crystal & symmetry & case & functional & cell volume per atom [Å³ per atom] & expt. \\
\hline
Ge1 In1 O3 & P3̄1m, No. 162 & - & r²SCAN & 14.6 & - \\
La1 O3 Sc1 & C2/c, No. 15 & - & MACE-MPA-0 (machine-learned potential) & 13.6 & La1 O3 Sc1 (Pnma): volume 13.31 Å³/atom (diffraction) \\
Pb5 S4 Te1 & P3m1, No. 156 & - & r²SCAN & 35.5 & - \\
Pb1 S1 Se1 Sn1 & R3m, No. 160 & -3% (0001) biaxial strain & rSCAN & 26.1 & - \\